DFT results

Formula  Space group  Case  Method  Theoretical smallest direct gap [eV]  measured
Al4TeSeS2  P3m1  +1.5% uniaxial strain along [1-100]  GW (G0W0@PBEsol)  1.939  -
NaSi₂N₃  Cmc2₁, orthorhombic  strained +2.25% in shear between [100] and [001]  PBE+D3(BJ)  4.462  -
ZrO2  P42/nmc  -  PBE0@PBE  6.859  ZrO2 (tetragonal, P42/nmc): smallest direct gap 5.87 eV (film, nanostructure, 5 nm layers in Al2O3 nanolaminate, Al2O3 absorption subtracted, optical transmission and reflection)
GeSiO4  P21/c  +1% uniaxial strain along [100]  PBE  2.748  -
indium gallium aluminum antimonide InGaAl₂Sb₄  Pmm2, orthorhombic  at a pressure of 2 GPa  HSE06@PBE  1.420  -
ordered PbS₀.₃₇₅Se₀.₆₂₅  Pm, monoclinic  (001) biaxial strain, ε = -1.6%  optB88-vdW  0.318  -
sodium bismuth disulfide (NaBiS₂)  R3̄m, rhombohedral  (0001) biaxial strain, ε = +2.25%  GW (G0W0@PBE)  2.140  NaBiS2 (alloy, Fm-3m): band gap 1.4 eV (nanostructure, optical absorption)
LiBeAs  P4/nmm  -2% uniaxial strain along [100]  PBE0@PBE  2.494  -
lead mercury selenide PbHgSe₂  -  two-dimensional structure, under an in-plane biaxial strain of -1.5%  HSE03  0.986  -
Li2PbO2  C2/c  -  r2SCAN  2.998  -
palladium ditelluride (PdTe₂)  -  two-dimensional structure, under an in-plane biaxial strain of -1%  PBEsol  1.318  -
HfZrO4  P-4m2  +1.6% biaxial strain in the (001) plane  PW91  4.065  -
ordered Sn₀.₁Si₀.₉  I4̄m2, tetragonal  fixed GeSi₉ cell  vdW-DF-cx  0.148  -
SnSSe  P3m1, trigonal  -1.2% uniaxial deformation along [11̄00]  SCAN  1.170  -
GeSi₂O₆  C2, monoclinic  -  RPBE  4.935  -
tungsten hafnium sulfide W₃HfS₈  P6̄m2, hexagonal  -  GFN1-xTB (tight binding)  0.512  -